Computed values

| formula | symmetry | case | functional | remark | result | measured |
|---|---|---|---|---|---|---|
| Al5N2PAs2 | R3m | - | r2SCAN | - | a-axis lattice constant 3.618 Å; lattice parameter c 44.97 Å; density 3.360 g/cm3; average nearest-neighbor distance 2.124 Å | - |
| AlHgPSe | R3m | - | WC | - | V/N 23.9 Å³ per atom | - |
| GaNaSe2 | R-3m | - | PBEsol | - | V/N 21.4 Å³ per atom | - |
| BiAg3Se4 | C2/m | - | r2SCAN | - | a-axis lattice constant 11.03 Å; lattice parameter b 8.062 Å; lattice parameter c 4.186 Å; density 7.568 g/cm3; average nearest-neighbor distance 2.683 Å; angle β between the conventional lattice vectors a and c 90.54 deg | - |
| ordered In0.2Al0.8As0.2Sb0.8 | R3m | +1.5% axial strain in the [11-20] direction | SOGGA | - | lowest optical phonon frequency at Γ (imaginary shown as negative) 29.12 cm⁻¹ | - |
| Ag2In2TeS3 | C2 | - | MACE-MPA-0 (machine-learned potential) | - | Hill shear modulus 12.55 GPa; VRH Young's modulus 34.27 GPa; Poisson's ratio from the Hill-averaged bulk and shear moduli 0.365; polycrystalline longitudinal elastic wave velocity vl 3.425 km s⁻¹; aggregate shear-wave velocity VS 1.579 km s⁻¹; Debye temperature ΘD from the average sound velocity 175.3 K | - |
| Co3La2Ge | R-3m | - | PBEsol | - | bulk modulus K 121 GPa | - |
| SnCdAg2SSe3 | Cm | - | PET-OMAD-S (machine-learned potential) | - | Hill shear modulus 14.24 GPa; VRH Young's modulus 39.18 GPa; Poisson's ratio from the Hill-averaged bulk and shear moduli 0.376; polycrystalline longitudinal elastic wave velocity vl 3.561 km s⁻¹; aggregate shear-wave velocity VS 1.586 km s⁻¹; Debye temperature ΘD from the average sound velocity 179.3 K | - |
| GaAgGeS4 | I-4 | - | HSE06 | - | calculated minimum vertical band gap 3.225 eV | GaAgGeS4 (Fdd2): band gap 2.83 eV |
| MnP-type NiSi | Pnma | +4.5% biaxial strain in the (001) plane, other dimensions held | HSE06 | - | calculated VBM–CBM gap 0.00 eV | unstrained NiSi (Pnma): band gap 0 eV (a metal, no gap) |
| ordered MoS0.75Se0.25Te | P3m1 | ε_biax = +1.6% in the (0001) plane | r²SCAN+rVV10 | - | a-axis lattice constant 3.415 Å; lattice parameter c 26.59 Å; density 6.611 g/cm3; average nearest-neighbor distance 2.590 Å; distance from sulfur to the closest atom in its first coordination shell 2.460 Å; longest S–X distance (X = first-shell neighbor) 2.467 Å | - |
| CoMo2 | I4/mcm | - | PBEsol | - | bulk modulus K 285 GPa | - |
| NiGe | P4/nmm | ε_biax = -3% in the (110) plane | r2SCAN | - | lattice strain Δd/d0 of the (110) planes 1.937 % | - |
| Hf2CN | I4_1/amd | - | TM | - | enthalpy of formation -1.56 eV/atom | - |
| MoP | P-6m2 | +2.4% axial strain in the [1-100] direction | PET-MAD-S 1.6 (machine-learned potential) | - | lowest optical phonon frequency at Γ (imaginary shown as negative) 338.4 cm⁻¹ | - |
| Al6ZrSn | Amm2 | - | r2SCAN | - | V/N 18.0 Å³ per atom | - |
| AlAu2 | I4/mcm | - | MS-PBEl | - | calculated VBM–CBM gap 0.00 eV | AlAu2 (phase not stated): band gap 0 eV (metallic, no gap) |
| NiInSb | F-43m | - | PBEsol | - | elastic constant C44 32.57 GPa; Poisson's ratio from the Hill-averaged bulk and shear moduli 0.328; polycrystalline longitudinal elastic wave velocity vl 4.206 km s⁻¹; aggregate shear-wave velocity VS 2.130 km s⁻¹; Debye temperature ΘD from the average sound velocity 263.0 K | - |
| TiTaHf2N2 | Amm2 | - | r²SCAN+D3(BJ) | - | V/N 13.9 Å³ per atom | - |
| In2CdY | C2/m | - | PBEsol | - | mean density of states in a window of roughly ±0.4 eV centred on EF 0.371 states/eV per atom; highest Γ-point phonon frequency of the simulation cell 176.3 cm⁻¹ | - |
| BaAg2TiF8 | P2/m | at 2 GPa | PBEsol | without LO-TO splitting | highest phonon wavenumber at q = 0 (without LO–TO splitting) 581 cm⁻¹ | - |
| Co3InN | Pm-3m | - | HSE06 | - | V/N 11.1 Å³ per atom | - |
| Y3MgC | Pm-3m | +3% axial strain in the [110] direction | HSE06 | without LO-TO splitting | highest phonon wavenumber at q = 0 (without LO–TO splitting) 323 cm⁻¹ | - |
| Sc2S3 | P-3m1 | - | LDA | - | V/N 20.0 Å³ per atom | - |